According to DFT (r2SCAN), K$_3$InBr$_4$ in I4/mmm (+1.2% biaxial strain in the (001) plane) has a mean atomic volume of 36.9 Å3/atom.
According to r2SCAN+D3(BJ), ordered Al$_2$Hf$_{0.5}$Ti$_{0.5}$O$_5$ in Amm2 has a mean atomic volume of 10.5 Å3/atom.
At the DFT (LDA) level, MgHe$_2$TiF$_6$ in Fm-3m shows a bulk modulus of 94 GPa.
According to r2SCAN+SOC, Hf$_2$CN in Pmmn has a mean atomic volume of 12.0 Å3/atom.
At the MACE-MPA-0 (machine-learned potential) level, Nb$_3$Ta$_2$Mo$_4$ in P-3m1 shows a mean atomic volume of 17.0 Å3/atom.
According to PET-OMAD-S (machine-learned potential), ordered ZnSe$_{0.5}$Te$_{0.5}$ in Pmn2$_1$ has a lowest zone-centre optic mode frequency (negative when imaginary) of 47.40 cm-1, an average lattice thermal conductivity at 300 K of 9.685 W/(m·K) and an orientation-averaged phonon thermal conductivity at 300 K for isotopically pure material of 10.00 W/(m·K).
At the evGW0@r2SCAN level, KNaCdTe$_2$ in I-4m2 (on the lattice of KNaHgTe2) shows a computed minimum vertical band gap of 2.090 eV.
At the GFN1-xTB (tight binding) level, TlGa$_4$AlP$_6$ in P3m1 shows a lowest zone-centre optic mode frequency (negative when imaginary) of 29.97 cm-1.
According to evGW0@r2SCAN, B$_7$N$_4$As$_3$ in I-4m2 has a computed minimum vertical band gap of 0.872 eV.
At the MN12-SX level, AgAlTe2 in I-42d shows a computed VBM–CBM gap of 2.13 eV. Experimentally, AgAlTe2 (I-42d) has a band gap of 2.27 eV (300 K, room-temperature measurement quoted from Tell et al.).
According to HSE06+D3(BJ), MgV$_2$F$_6$ in C2/m (remark: not the ground state) has a computed VBM–CBM gap of 3.56 eV.
At the hybrid DFT (HSE06) level, WPt2Ni2 in C2/m shows a lowest zone-centre optic mode frequency (negative when imaginary) of 123.9 cm-1.
According to DFT-PBEsol, BaZrO$_3$ in I4/mcm (+3% biaxial strain in the (001) plane, other dimensions held) has a mean nearest-neighbor separation of 2.293 Å, a minimum distance from Zr to its nearest neighbors of 2.095 Å and a longest center-to-vertex distance in the Zr coordination polyhedron of 2.148 Å.
At the DFT (LDA) level, zinc-blende MgSe in F-43m (-1.5% biaxial strain in the (001) plane) shows a lowest zone-centre optic mode frequency (negative when imaginary) of 280.5 cm-1, a mean electronic dielectric constant ε$_∞$ of 4.767, a zero-frequency electronic refractive index (directional average) of 2.183 and a refractive index difference n$_e$ − n$_o$ of 0.005. When unstrained MgSe (phase not stated) is measured, the refractive index is 2.42 (at 589 nm). When unstrained MgSe (rock-salt, Fm-3m) is measured, the electronic permittivity is 5.95.
At the HISS level, LaFe$_2$Si in R-3m shows a magnetic moment per atom of 1.27 Bohr magnetons per atom.
According to DFT (LDA), AlBAs$_2$ in P-4m2 (+0.5% biaxial strain in the (001) plane) has a computed VBM–CBM gap of 0.68 eV.
According to LAK, TaNi$_2$Cu in I4/mmm (on the lattice of HfNi2Cu) has a near-Fermi-level density of states (DOS, window half-width ≈ 0.2 eV) of 0.686 states/eV per atom, a mean magnitude of the group velocity on the Fermi surface of 1.800 10⁵ m/s and a largest local spin magnetic moment μ$_{spin}$ of 0.062 μB.
At the EAM (force field) level, WPt$_5$ in P-62m (+3% uniaxial strain along [1-100], other dimensions held) shows a strain-induced change in total energy of 11.75 meV/atom and a uniaxial stress (tension positive) of 7.271 GPa.
At the DFT-PBEsol level, BaSr$_2$As$_2$ in P-3m1 (remark: doubtful: two programs disagree under PBEsol) shows a harmonic average of the effective mass of holes over crystal directions of 0.574 mₑ and an elastic tensor component C$_{33}$ of 28.38 GPa.
According to DFT (r2SCAN), rhombohedral CoAlF6 in R-3, rhombohedral has a mean atomic volume of 11.3 Å3/atom.
At the HSE06+D3(BJ) level, TaMoS3Te in P3m1 (-1% biaxial strain in the (0001) plane) shows a mean atomic volume of 18.6 Å3/atom.
At the hybrid DFT (HSE06) level, LaCoSn$_5$ in P4/mmm (remark: without LO-TO splitting) shows a highest-frequency Γ mode without LO–TO splitting of 171 cm-1.
According to rVV10, trigonal Li2ThBr6 in P-31m, trigonal (remark: doubtful) has a harmonic average of the effective mass of holes over crystal directions of 1.079 mₑ.
At the MS2 level, SrNi$_2$B$_2$N in I4/mmm shows a formation enthalpy of -0.50 eV/atom.